Mn3FeV2F12 in Cmm2 by r²SCAN+U => E_form -2.9 eV per atom
La2HfO5 in Cmc21, No. 36 by r²SCAN => E_form -3.7 eV per atom
PbAuInO5 in Ccce, No. 68 by r²SCAN+rVV10 => E_form -1.0 eV per atom
MgSnSb2 in P-42c, No. 112 by r²SCAN+rVV10 => E_form -0.2 eV per atom
ZnMn2SiS5 in Pmn21, No. 31 by r²SCAN+rVV10 => E_form -0.9 eV per atom
In2Ta2O5 in C2/m by r²SCAN => E_form -2.1 eV per atom
YPtTiTe5 in P1, No. 1 by r²SCAN+rVV10 => E_form -0.9 eV per atom
Sr3CaFe2Re2O11 in P4/mmm, No. 123 by r²SCAN+U => E_form -2.4 eV per atom
In2Se3 in R3m by r²SCAN+rVV10 => E_form -0.7 eV per atom; vs measured: formation enthalpy -275.8 kJ/mol, or -0.5717 eV/atom (recommended value from an assessment of experiments)
Sn3O5Te in P2/m, No. 10 by r²SCAN+rVV10 => E_form -1.6 eV per atom
ZrV2O6 in Pbca by r²SCAN+U+rVV10 => E_form -2.9 eV per atom
V-phase Sc2AlSi2 by r²SCAN => E_form -0.7 eV per atom